Computed values

With r2SCAN meta-GGA, we obtain for Sr2ZrBiO6 (P21/c) (-0.75% [010] uniaxial strain) a volume of 14.7 Å³ per atom. With GGA-PBEsol, we obtain for Sn4HgSe5 (I4/mmm) a density of states within about 0.2 eV of the Fermi level of 0.252 states/eV per atom. With WC, we obtain for Ti2V3Rh (R-3m) (using the Hf2V3Rh cell parameters) a density of states within about 0.2 eV of the Fermi level of 0.715 states/eV per atom. With GGA-PBEsol, we obtain for PdSn3 (Cmce) a volume of 22.3 Å³ per atom. In experiments on it, the volume is 22.60 Å³/atom (diffraction). With rev-vdW-DF2, we obtain for VPtS3Se (Pm) (on the lattice of SnPtS3Se) a density of states within about 0.2 eV of the Fermi level of 0.638 states/eV per atom, a spin polarisation near the Fermi level of 78.08 % and a largest spin moment on one atom of 1.239 μB. Calculations on Ti8Co6PdPt (P2/m) with SevenNet-l3i5 (machine-learned potential) yield a volume of 13.9 Å³ per atom. Calculations on ordered Hf0.5Ti0.5Ir3 (Fm-3m) with SevenNet-0 (machine-learned potential) (remark: without LO-TO splitting) yield a top optical phonon of 150 cm⁻¹. With SevenNet-0 (machine-learned potential), we obtain for Na4AuI5 (R-3m) a lowest optical phonon at the zone centre (negative if imaginary) of -41.20 cm⁻¹. With SevenNet-l3i5 (machine-learned potential), we obtain for CsKSeF6 (P312) a volume of 23.1 Å³ per atom. With r2SCAN meta-GGA, we obtain for Ti5Mo3 (P4/mmm) an energy of formation of -0.04 eV per atom. With MS-PBEl, we obtain for LaNiCuSi2 (P4/nmm) (remark: doubtful: it includes the strain energy of another functional's geometry) an energy of formation of -0.65 eV per atom. With HSE06 hybrid DFT, we obtain for HfTa6P4 (P-6m2) (remark: without LO-TO splitting) a top optical phonon of 462 cm⁻¹. Calculations on Mg5Ir6Al (Immm) with mBEEF (remark: doubtful: it includes the strain energy of another functional's geometry) yield an energy of formation of -0.42 eV per atom. Calculations on C8H8N4O2 (P21/c) with r2SCAN+D3(BJ) yield a volume of 8.7 Å³ per atom. Measurements on C8H8N4O2 (P21/c) find a volume of 8.95 Å³/atom (100 K, diffraction). With v2-sregTM, we obtain for Ni5Co2Sn (I4/mmm) a density of states within about 0.2 eV of the Fermi level of 0.863 states/eV per atom, a spin polarisation near the Fermi level of -48.59 % and a largest spin moment on one atom of 1.783 μB. Calculations on ordered Cs2AgP0.5As0.5 (Amm2) (+1.6% equibiaxial strain in (100)) with DFT-LDA yield a computed smallest direct gap of 0.884 eV.